{"formula": "alpha-HgS", "xc": "r²SCAN+rVV10", "atomic volume [Å³/atom]": 23.8, "experimental value": "volume = 23.55 Å³/atom (diffraction)"}